1. rhombohedral RbLuF4 (R-3m): DFT-PBEsol (remark: doubtful) volume 15.8 Å³ per atom
2. trigonal Fe3AuZn2 (P-3m1): SevenNet-l3i5 (machine-learned potential) volume 13.7 Å³ per atom
3. rokühnite (H4FeO2Cl2): DFT-PBEsol bulk modulus 24 GPa
4. orthorhombic KCuZrS3 (Cmcm), +2% biaxial strain in the (100) plane: DFT-PBE energy relative to the unstrained cell 5.001 meV/atom, mean in-plane stress, positive in tension 1.844 GPa
5. trigonal ordered MgSe0.75Te0.25 (P3m1): DFT-PBEsol (remark: without LO-TO splitting) top optical phonon 316 cm⁻¹
6. tetragonal GaAl2P3 (I-4m2): DFT-PBEsol calculated smallest direct gap 1.736 eV
7. tetragonal indium niobate (I41md), at 15 GPa: HSE06@PBE calculated band gap 4.44 eV
8. AlGaHfMoO8 (Cm), +2.4% biaxial strain in the (010) plane: DFT-PBEsol energy relative to the unstrained cell 13.17 meV/atom, mean in-plane stress, positive in tension 7.017 GPa
9. tetragonal BaIn4Si3 (P4/mmm): SCAN (remark: doubtful: it includes the strain energy of another functional's geometry) energy of formation 0.02 eV per atom
10. orthorhombic Sr4Fe2In2O9 (Fmmm): DFT-r2SCAN largest spin moment on one atom 3.510 μB
11. 2H-tungsten diselenide, +3% biaxial strain in the (0001) plane: DFT (LDA) (remark: without LO-TO splitting) top optical phonon 301 cm⁻¹ [experiment: unstrained WSe2 (P63/mmc): highest zone-centre phonon = 310 cm⁻¹ (resonant Raman scattering)]
12. orthorhombic GaAlAsP (I212121): DFT-r2SCAN volume 21.5 Å³ per atom